cubic strontium fluoride (structure from r2SCAN relaxation) was studied in r²SCAN with independent particles and r²SCAN's gap, where absorption reaches 1 per μm (remark: by direct transitions alone, 0.11 eV above the indirect gap), where its calculated optical bandgap equals 7.71 eV.
When ZrCuRbS3 (Cmcm) is measured, the band gap is 1.44 eV (diffuse reflectance). ZrCuRbS3 (space group Cmcm, orthorhombic) (structure from r2SCAN relaxation) was studied in r²SCAN with independent particles and HSE06's gap, where absorption reaches 1 per μm, where its calculated optical bandgap equals 1.54 eV.